| formula | space group | system | observed | theory | remark | result |
|---|---|---|---|---|---|---|
| tetragonal Ga2LiSc2 | P4/mbm, tetragonal | - | - | BEEF-vdW | - | N(E) within ~0.2 eV of E_F 0.776 states/eV per atom |
| ilmenite-type GeMnO3 | R-3, rhombohedral | (0001) in-plane biaxial strain of -1% | unstrained GeMnO3 (ilmenite, R-3): a = 5.015, c = 14.331 Å; unstrained GeMnO3 (orthopyroxene (enstatite type), Pbca): density 4.777 g/cm³ (X-ray lattice constants) | r2SCAN | - | unit cell dimension a 4.967 Å; c-axis lattice parameter 14.49 Å; crystallographic density D_x 5.652 g/cm³; mean NN distance 1.911 Å; minimum first-shell coordination distance d_min of Mn 2.076 Å; first-shell Mn bond distance (max.) 2.318 Å |
| KNiO6I | P312 | - | - | PBEsol | - | strong-absorption onset (α = 10 μm⁻¹) 1.529 eV; RI at 589 nm 2.544; k (193 nm) 0.164 |
| hexagonal GeRu | P6/mmm, hexagonal | - | GeRu (B20 cubic, P213): band gap 0.15 eV (ceramic, electrical resistivity) | HSEsol | - | theoretical band gap 0.00 eV |
| tetragonal Fe5Ni3PdPt | P4mm, tetragonal | - | - | PET-OMat-S (machine-learned potential) | - | K_0 140 GPa |
| KLiAuAs | R3m | - | - | MACE-MPA-0 (machine-learned potential) | without LO-TO splitting | ω_max(Γ) 343 cm⁻¹ |
| monoclinic CH4As2Te | P21/c, monoclinic | - | - | rVV10 | - | theoretical band gap 1.11 eV |
| cubic Al2Pd | Fm-3m, cubic | at 4 gigapascals | - | PBEsol | - | volume per atom 16.5 Å³/atom |
| SnTi3C2Se2 | P3m1 | at 6 GPa | - | N12 | - | volume per atom 13.9 Å³/atom |
| tetragonal Be2Pb3S5 | I4/mmm, tetragonal | - | - | MACE-MPA-0 (machine-learned potential) | doubtful: it relaxed to a cell whose proportions differ from the given one's by over 8%; without LO-TO splitting | ω_max(Γ) 759 cm⁻¹ |
| cubic CrMn2Pd | Fm-3m, cubic | - | - | LDA | doubtful | magnetic moment per atom 1.06 μB/atom |
| tetragonal O5Ti4 | I4/m, tetragonal | +3% uniaxial strain parallel to [001] | - | GFN1-xTB (tight binding) | - | volume per atom 10.0 Å³/atom |